First-principles data

CaGe4O9 (C2, monoclinic), (010) plane strained biaxially by +1%
functional: MACE-MPA-0 (machine-learned potential)
atomic volume: 12.7 Å^3/atom

PbS2 (I4/mcm, tetragonal)
functional: r2SCAN
atomic volume: 23.8 Å^3/atom

CdHgSe2 (P4/mmm)
functional: HSE06
atomic volume: 23.3 Å^3/atom

SnZn3Te4 (P-43m)
functional: PBEsol
atomic volume: 31.7 Å^3/atom

hexagonal MoTe2
functional: r2SCAN+rVV10
atomic volume: 25.7 Å^3/atom
lab value: volume 24.96 Å³/atom (diffraction)

K2NaLiTeSe (I2_12_12_1, orthorhombic)
functional: r2SCAN
atomic volume: 29.9 Å^3/atom

FrCs4HBr4 (I4/m, tetragonal), under uniaxial strain of +3% in the [100] direction
functional: PET-MAD-S 1.6 (machine-learned potential)
atomic volume: 47.6 Å^3/atom

HfZrV10 (C2/m, monoclinic), (001) plane strained biaxially by -0.8%
functional: r2SCAN
atomic volume: 14.7 Å^3/atom

TiWCu (I4mm, tetragonal)
functional: SevenNet-l3i5 (machine-learned potential)
remark: doubtful: it relaxed to a cell whose proportions differ from the given one's by over 8%
atomic volume: 14.8 Å^3/atom

Mg4IrAgGe2 (P-6m2)
functional: MACE-MPA-0 (machine-learned potential)
atomic volume: 18.5 Å^3/atom

chalcopyrite AgInSe2 (I-42d)
functional: PBEsol+D3(BJ)
atomic volume: 26.4 Å^3/atom
lab value: volume 27.27 Å³/atom (diffraction)

SrCuCrAs2 (F222)
functional: SevenNet-l3i5 (machine-learned potential)
atomic volume: 20.4 Å^3/atom

AuGeBi (P3m1, trigonal)
functional: r2SCAN
atomic volume: 24.1 Å^3/atom

1T-PtSe2
functional: HSE06+D3(BJ)
remark: doubtful: it relaxed to a cell whose proportions differ from the given one's by over 8%
atomic volume: 19.1 Å^3/atom
lab value: volume 20.18 Å³/atom (diffraction)

GaAl4P5 (Imm2, orthorhombic)
functional: N12
atomic volume: 19.8 Å^3/atom

Cd3Hg2Se4Te (Cm, monoclinic)
functional: r2SCAN
atomic volume: 30.3 Å^3/atom

YOBr (R-3m)
functional: rVV10
atomic volume: 21.3 Å^3/atom

Ni10SnSi (C2/m, monoclinic)
functional: PET-OMat-S (machine-learned potential)
atomic volume: 11.5 Å^3/atom

Nb3In (Cmmm, orthorhombic)
functional: MS-B86bl
atomic volume: 18.7 Å^3/atom
lab value: Nb3In (Pm-3n): volume 18.64 Å³/atom (diffraction)

MgNi3Ag2 (P-3m1, trigonal)
functional: EAM (force field)
atomic volume: 15.3 Å^3/atom

Sc2TeS (R-3m, rhombohedral)
functional: r2SCAN
atomic volume: 21.3 Å^3/atom

Ca2Au (Cmce, orthorhombic), under uniaxial strain of +1% in the [100] direction
functional: r2SCAN
atomic volume: 34.0 Å^3/atom

MnS2 (R-3m, rhombohedral)
functional: LDA
atomic volume: 17.9 Å^3/atom
lab value: MnS2 (Pa-3): volume 18.76 Å³/atom (diffraction)

Si4GeSn3 (Pmm2, orthorhombic)
functional: SCAN+rVV10
atomic volume: 25.1 Å^3/atom

TiIrAgAl6 (P4mm)
functional: MS-PBEl
atomic volume: 18.4 Å^3/atom

CsTaF6 (Fm-3m, cubic)
functional: HSE06
atomic volume: 29.9 Å^3/atom

InGa7Se6S2 (P3m1, trigonal)
functional: r2SCAN+D3(BJ)-ATM
atomic volume: 24.5 Å^3/atom

MnSi4 (Im-3m, cubic)
functional: LDA
atomic volume: 14.2 Å^3/atom

CsNaPbF6 (P312, trigonal)
functional: optB88-vdW
atomic volume: 21.8 Å^3/atom

Li2SrI4 (C2/m, monoclinic)
functional: PET-OMat-S (machine-learned potential)
atomic volume: 40.7 Å^3/atom

MnPt2 (Immm)
functional: HSE12s
remark: not the ground state
atomic volume: 15.5 Å^3/atom

InB3N4 (P-43m, cubic)
functional: PBEsol
atomic volume: 8.0 Å^3/atom